GGA-PBEsol predicts that the (001) face of orthorhombic nickel germanide (space group Pnma) (8.6 Å film) has a calculated Eg of 0.00 eV.
As measured, MgTa2O6 (P42/mnm) has a band gap of 4.28 eV (absorption edge in optical transmission). r²SCAN gives MgTa2O6 (magnesium tantalate) (space group Amm2) a calculated Eg of 4.28 eV.
HSEsol gives the (100) face of AlN5Sc4 (space group C2/m) (4.5 Å film) a calculated Eg of 0.00 eV.
r²SCAN gives B2Li4O5 (space group C2/c) a calculated Eg of 5.47 eV.
GGA-PBE gives the (110) face of CoMnScV (space group P4mm) (6.2 Å film) (remark: doubtful) a calculated Eg of 0.00 eV.
In experiments on bulk SiO2 (hexagonal, P3121), the band gap is 8.9 eV (direct). r²SCAN gives the (0001) face of α-quartz silica (7.3 Å film) a calculated Eg of 4.22 eV.
GGA-PBEsol gives Al5As4Sb (space group R3m) a calculated Eg of 0.50 eV.
LDA (VWN) predicts that TlInTe5 (space group I-4) has a calculated Eg of 0.31 eV.
GW (G0W0@PBE) gives GeSiO4 (space group C2) a calculated Eg of 6.98 eV.
When bulk Ti2O3 (α, R-3c) is measured, the band gap is 0.1 eV (approximate value). r²SCAN gives the (0001) face of corundum-type titanium(III) oxide (6.9 Å film) (remark: doubtful: so small a gap may close between the k-points) a calculated Eg of 0.02 eV.
As measured, LiNbO3 (R3c) has an optical gap of 3.85 eV (single crystal, congruent composition, absorption edge at 322 nm). HSE06@PBE gives ferroelectric lithium niobate (space group R3c) a calculated Eg of 5.46 eV.
LDA (VWN) predicts that AuInSn (space group C2/m) has a calculated Eg of 0.00 eV.
LDA (VWN) predicts that the (100) face of Pb3Se2Te (space group Immm) (8.9 Å film) has a calculated Eg of 0.74 eV.
When Si3N4 (amorphous) is measured, the band gap is 5.0 eV (approximate value). PBE+D3(BJ) predicts that willemite-II Si3N4 (space group I-43d) has a calculated Eg of 4.15 eV.
Measurements on FeSe2 (Pnnm) find a band gap of 1.0 eV (orthorhombic). HSEsol gives marcasite-type iron diselenide (remark: doubtful: the step to a band edge, which was taken from another method's bands, may not hold here) a calculated Eg of 1.63 eV.
Experiment gives bulk HfN (Fm-3m) a band gap of 0 eV (a metal, no gap). GGA-PBEsol gives the (11-20) face of HfN (hafnium nitride) (space group P6_3mc) (5.2 Å film) a calculated Eg of 0.00 eV.
HSE06@PBE predicts that C2SiZr (space group P6_3mc) has a calculated Eg of 1.41 eV.
HSE06@PBE predicts that PtS4Sn (space group C2/m) has a calculated Eg of 1.62 eV.
When bulk Si (4-layer polytype, P63/mmc) is measured, the band gap is 1.2 eV (optical transmission). HSEsol gives the (10-10) face of lonsdaleite silicon (16.6 Å film, hydrogen-capped) a calculated Eg of 1.21 eV.
PBE0@PBE gives AuBr (space group P42/ncm) a calculated Eg of 3.20 eV.
GGA-PBEsol gives the (010) face of Ba2LaNbO6 (space group C2/m) (6.1 Å film) a calculated Eg of 2.73 eV.
HSE06@PBE gives a 2D form of I6SbY (space group R3) (1 layer) a calculated Eg of 3.47 eV.
GGA-PBEsol gives Ba2Nb3O9Sr (space group P-3m1) a calculated Eg of 0.00 eV.
PBE0@PBE gives SSeZn2 (space group R3m) a calculated Eg of 3.33 eV.